Ca1 Ge2 O6 Ti1 (space group P21/c, #14); r2SCAN; net magnetic moment: 0.00 μB per atom
Ge1 Mg2 P4 Pb1 (space group I-4, #82); r2SCAN; volume: 24.2 Å³ per atom
Al2 Ca2 Cu1 (space group Immm, #71); r2SCAN; resistivity at 300 K of a square wire 8 nm wide in r2SCAN, with any correction for spin-orbit coupling: 22.8 μΩ cm; Drude lifetime of the electrons at 300 K in r2SCAN, with any correction for spin-orbit coupling: 15.5 fs; phonon-limited resistivity at 77 K by Ziman's formula in r2SCAN, with any correction for spin-orbit coupling: 2.74 μΩ cm; plasma energy in r2SCAN, with any correction for spin-orbit coupling: 4.03 eV; rise of the phonon-limited resistivity with temperature at 300 K in r2SCAN, with any correction for spin-orbit coupling: 0.372 % per K; ratio of the highest to the lowest resistivity by direction in r2SCAN, with any correction for spin-orbit coupling: 2.87
As2 Zn1 (space group I4122, #98); r2SCAN+rVV10; lattice thermal conductivity along a at 300 K by the Boltzmann equation in r2SCAN: 4.10 W/(m K); lattice thermal conductivity along b at 300 K by the Boltzmann equation in r2SCAN: 4.10 W/(m K); lattice thermal conductivity along c at 300 K by the Boltzmann equation in r2SCAN: 6.78 W/(m K); free path beyond which half of the heat is carried at 300 K by the Boltzmann equation in r2SCAN: 58.7 nm; mean lattice thermal conductivity with one isotope of each element at 300 K by the Boltzmann equation in r2SCAN: 5.04 W/(m K); share of the heat-carrying phonons' scattering that is by four-phonon collisions at 300 K by the Boltzmann equation in r2SCAN: 7.4 %
In2 Sc3 Te6 (space group C2/m, #12); r2SCAN, intrinsic part, bands filled at 300 K; spin Hall conductivity in r2SCAN with the spin along its own flow: 16 ħ/e S/cm; spin Hall conductivity in r2SCAN: 32 ħ/e S/cm
Cu1 Pd1 S3 Sb1 (space group P212121, #19); r2SCAN+rVV10; bulk modulus: 61 GPa
Ba4P2O (space group Cmce); r2SCAN+rVV10; net magnetic moment: 0.00 μB per atom
Al7 Ga1 N8 (space group Cm, #8); r2SCAN; calculated band gap: 4.47 eV
O1 Sn1 Ti3 (space group Pm-3m, #221); r2SCAN; bulk modulus: 136 GPa
InSe2 (space group C2/m); r2SCAN+rVV10; static dielectric constant: 14.2
Bi2 O5 Sr2 (space group P21/m, #11); r2SCANh; calculated band gap: 3.29 eV
Al1 Nb3 (space group P63/mmc, #194); r2SCAN; spin polarisation of the current, negative for the minority spin: 0.00 %; lowest plasma frequency of any direction: 2.99 eV; highest plasma frequency of any direction: 5.25 eV; resistivity times mean free path: 10.5 10⁻¹⁶ Ω m²; resistivity times mean free path, along the best axis: 5.7 10⁻¹⁶ Ω m²; resistivity times mean free path, along the worst axis: 17.7 10⁻¹⁶ Ω m²
Hf1 Os1 (space group Pm-3m, #221); r2SCAN; volume: 17.1 Å³ per atom [experiment: volume = 16.99 Å³/atom (diffraction)]
Co1 Fe7(12-38) (space group R-3m, #166); r2SCAN; work function: 4.14 eV
Mg2 O4 Zr1 (space group P4122, #91); r2SCAN; lattice thermal conductivity along a at 300 K by the Boltzmann equation in r2SCAN: 10.52 W/(m K); lattice thermal conductivity along b at 300 K by the Boltzmann equation in r2SCAN: 10.52 W/(m K); lattice thermal conductivity along c at 300 K by the Boltzmann equation in r2SCAN: 11.51 W/(m K); free path beyond which half of the heat is carried at 300 K by the Boltzmann equation in r2SCAN: 142.0 nm; mean lattice thermal conductivity with one isotope of each element at 300 K by the Boltzmann equation in r2SCAN: 10.98 W/(m K); share of the heat-carrying phonons' scattering that is by four-phonon collisions at 300 K by the Boltzmann equation in r2SCAN: 2.7 %
Fe1 Li1 P1 (space group P4/nmm, #129); r2SCAN; formation energy: -0.54 eV per atom
As1 Ge2 Hg2 P3 (space group C2, #5), temperature: 300; Boltzmann equation in the hybrid HSE06; mean lattice thermal conductivity at 300 K by the Boltzmann equation in HSE06: 2.53 W/(m K); lattice thermal conductivity in its worst direction at 300 K by the Boltzmann equation in HSE06: 2.40 W/(m K); ratio of the best direction's lattice thermal conductivity to the worst's at 300 K by the Boltzmann equation in HSE06: 1.11; mean width of the phonons, as a share of their frequency, at 300 K by the Boltzmann equation in HSE06: 1.29 %; share of the lattice thermal conductivity that is tunnelling between modes at 300 K by the Boltzmann equation in HSE06: 2.06 %
ZnBeGe2N4 (space group Pc), (100) surface; r2SCAN; surface energy: 1.94 J/m²
Ag1 Cu2 S4 Sb1 (space group I-42m, #121), temperature: 300; HSE06; lattice thermal conductivity along c at 300 K by the Boltzmann equation in HSE06: 1.71 W/(m K)
Ag2 C2 Ca1 O6 (space group R-3, #148); BSE on r2SCAN; linear dichroism of the C K edge: 24.20 Mb; depth of the C K edge's first peak under the conduction band by the Bethe-Salpeter equation: 2.5 eV
Cu2 Mg1 O8 P2 (space group P-1, #2); r2SCAN+U; net magnetic moment: 0.00 μB per atom
Cu1 Mn1 Ni1 O4 (space group Imma, #74); r2SCAN+U (remark: without scattering by spins); lattice thermal conductivity along a at 300 K by the Boltzmann equation in r2SCAN+U: 4.11 W/(m K); lattice thermal conductivity along b at 300 K by the Boltzmann equation in r2SCAN+U: 9.11 W/(m K); lattice thermal conductivity along c at 300 K by the Boltzmann equation in r2SCAN+U: 5.82 W/(m K); lattice thermal conductivity in its best direction at 300 K by the Boltzmann equation in r2SCAN+U: 9.11 W/(m K); mean lattice thermal conductivity with one isotope of each element at 300 K by the Boltzmann equation in r2SCAN+U: 6.38 W/(m K)
Ti3GeC2 MAX phase; r2SCAN, from the optical spectrum; plasma energy of the free electrons: 4.21 eV
CuAu-ordered GaAlN2 (space group P-4m2, #115); DD-RSH-CAM with spin-orbit coupling; calculated excess of the least direct gap over the band gap by DD-RSH-CAM: 0.00 eV
Cr4 Cu1 In1 S8 (space group F-43m, #216); HSE06; calculated band gap: 1.84 eV
Br1 O4 Sc3 (space group Cmcm, #63); r2SCAN; volume: 14.1 Å³ per atom
Be1 Te2 Zn1 (space group I-42d, #122); r2SCAN+rVV10; bulk modulus: 56 GPa
Sc6Ga2N (space group Fm-3m); Meep, on r2SCAN; wire-grid extinction ratio at 365 nm: 17.7 dB; wire-grid transmittance at 365 nm: 63 %
V2AlN (space group P63/mmc); Meep, on r2SCAN; contrast of the mask's dense lines: 92.9 %; mask's difference in best focus between two pitches: 7.7 nm
Al4 Ga1 Sb5 (space group Imm2, #44); r2SCAN+rVV10; net magnetic moment: 0.00 μB per atom
Pb1 Se2 (space group P-3m1, #164), gap: HSE06, wavelength: 365, period: 100, width: 30, height: 150; r2SCAN, with independent particles; film's refractive index n at 365 nm: 1.66; film's extinction coefficient k at 365 nm: 1.67
Mg1 O5 Pb2 (space group Cmcm, #63); r2SCAN; electrons' distance to the next band at their edge: 2.10 eV; holes' least distance to the next band, among the states near their edge: 0.03 eV; hole mass in the lightest direction: 0.75 mₑ; hole mass in the heaviest direction: 11.25 mₑ; distance from the holes' edge to the other spin's: 0.00 eV; holes' distance to the next band at their edge: 0.13 eV